DFT results

[hybrid DFT (HSE06)] Sr₂HfO₄ (space group P4₂/ncm): calculated direct gap Eg^dir = 5.49 eV
[hybrid DFT (HSE06)] CaY2Te4 (space group C2/m): E_form = -1.7 eV/atom
[G0W0@r2SCAN] rubidium bromate (space group R3m): calculated minimum direct gap minus fundamental gap from G0W0, excluding exciton binding = 0.00 eV
[r2SCAN+rVV10] CdBiP (space group C2): modulus of rigidity = 16 GPa, modulus of elasticity in tension = 43 GPa
[r2SCAN+rVV10] Cu₂HgSiTeS₃(010) surface (space group Cm): surface energy = 0.6 J/m2
[r2SCAN with the coupling to phonons] ZrNb₂C₃ (space group P-3m1), spin-orbit: if heavy: γ (r2SCAN, with SOC correction if any) = 6.63 mJ/(mol K²)
[r2SCAN+U] CuMg₂V₂O₈ (space group P2₁/c): mean atomic volume = 11 Å3/atom
[DFT (PBEsol)] Sc₂ZrN₃ (space group Immm): logarithmic average phonon frequency ω_log = 45.9 meV, intrinsic London penetration depth = 40 nm, ξ0 (clean limit) = 6649 nm, λ⟨ω²⟩ = 871 meV²
[AMSET without the carriers' screening of phonons (r2SCAN's bands fitted to HSE06's, with spin-orbit coupling)] Sr₂Cu₂ZrS₅ (space group C2/m): POP share of the total hole scattering rate at 900 K (pure crystal) = 99 %, thermoelectric power factor (PF) anisotropy ratio, best/worst axis, with hole doping optimized for the best axis (AMSET, T = 900 K) = 7.1, (S²σ)_max for hole doping along the highest-PF axis (AMSET, T = 900 K) = 10.4 μW/(cm K²), p-type conductivity at p = 10¹⁹ cm⁻³ and 900 K (AMSET) = 4 S/cm, AMSET carrier mobility at a p-type doping level of 10¹⁹ cm⁻³ and T = 900 K = 3 cm²/Vs
[DFT (r2SCAN)] Sc6Mg2N (space group Fm-3m): density ρ = 2.90 g/cc, energy relative to competing phases = 33 meV atom⁻¹, cohesive energy = 4.07 eV/atom, total DOS at the Fermi energy = 0.66 per eV per atom
[linear response in r2SCAN] La₂Pt₃Si (space group P2₁/m): e-ph coupling parameter λ from the r²SCAN meta-GGA = 0.69
[DFT (r2SCAN)] Ba2Sr3Bi3 (space group P63/mcm): E_form = -1.1 eV/atom
[DFT (r2SCAN)] Ba₂ScO₄ (space group I4/mmm): incompressibility = 96 GPa
[hybrid DFT (HSE06)] Tl₂Ag₂HfTe₄ (space group C2/m): net spin moment = 0.0 μB/atom
[r2SCAN+U with independent particles and r2SCAN+U's gap, at 589 nm] CaCuGe2O6 (space group C2/c): birefringence Δn at 589 nm for a photon energy below the direct gap = 0.097, real part of the refractive index at 589 nm (provided the direct gap exceeds the photon energy) = 2.02
[DFT (r2SCAN)] MoSi2-type HfPd₂: incompressibility = 172 GPa
[Boltzmann equation in r2SCAN] Gd₃As₂Te (space group P-3m1) (remark: without scattering by electrons or spins; metallic, and in good metals electrons carry most of the heat; the lattice part leaves out scattering by electrons, so may be too high): r2SCAN Boltzmann-transport lattice thermal conductivity anisotropy (highest/lowest direction) at room temperature = 1.07, κ_lat along the lowest-conductivity axis (T = 300 K, BTE, r²SCAN) = 11.15 W/m·K, directionally averaged lattice contribution to the thermal conductivity at room temperature (DFT, r2SCAN) = 11.7 W/m·K
[DFT (r2SCAN)] Ti₅GaSb₃ (space group P6₃/mcm): E_form = -0.6 eV/atom
[DFT (r2SCAN)] Th₅CSb₃(11-22) surface (space group P6₃/mcm): surface energy = 1.1 J/m2
[DFT (r2SCAN)] Mn₈Ir (space group I4/mmm): density ρ = 8.15 g/cc, energy relative to competing phases = 23 meV atom⁻¹, cohesive energy = 3.80 eV/atom, total DOS at the Fermi energy = 0.60 per eV per atom
[r2SCAN+rVV10] calcium selenogallate (space group I-4): mean atomic volume = 26 Å3/atom [observed: CaGa2Se4 (Fddd): volume 25.00 Å³/atom (diffraction)]
[DFT (r2SCAN)] ScSe (space group P63/mmc), (10-12) surface: workfunction = 2.9 eV
[DFT (r2SCAN)] Fe₄AlGe(10-13) surface (space group P3m1): surface energy = 1.6 J/m2
[DFT (r2SCAN)] TbZnSbO (space group P4/nmm) (remark: 4f levels left out): calculated E_gap = 0.5 eV